MnRe2O8 (space group P-3m1), +1.5% biaxial strain in the (0001) plane by rVV10 (remark: not the ground state) -> mean atomic volume 16.0 Å^3/atom
Zn3As2 (space group R-3c) by DFT (PBEsol) -> mean atomic volume 17.9 Å^3/atom; vs experiment: Zn3As2 (Pn-3m): volume = 19.61 Å³/atom (diffraction)
TiPt9Cu2 (space group I4/mmm), I4/mmm order with 67% unlike pairs by DFT (r2SCAN) -> mean atomic volume 14.7 Å^3/atom
Ba3La3InO9 (space group R3) by DFT (r2SCAN) -> mean atomic volume 18.8 Å^3/atom
C4H12CuN2O4 (space group P21/c), under 0.5 GPa pressure by SevenNet-0+D3(BJ) (machine-learned potential) -> mean atomic volume 8.2 Å^3/atom; vs experiment: C4H12CuN2O4 (P21/c) at ambient pressure: volume = 8.71 Å³/atom (295 K, diffraction)
CuAlTe2 (space group I-42d), +1.5% biaxial strain in the (001) plane by DFT (PBEsol) -> mean atomic volume 27.2 Å^3/atom
TaWFe4 (space group P-3m1) by DFT (PBEsol) (remark: doubtful) -> mean atomic volume 12.1 Å^3/atom
BeCu2PbS4 (space group I-42m) by DFT (PBEsol) -> mean atomic volume 18.6 Å^3/atom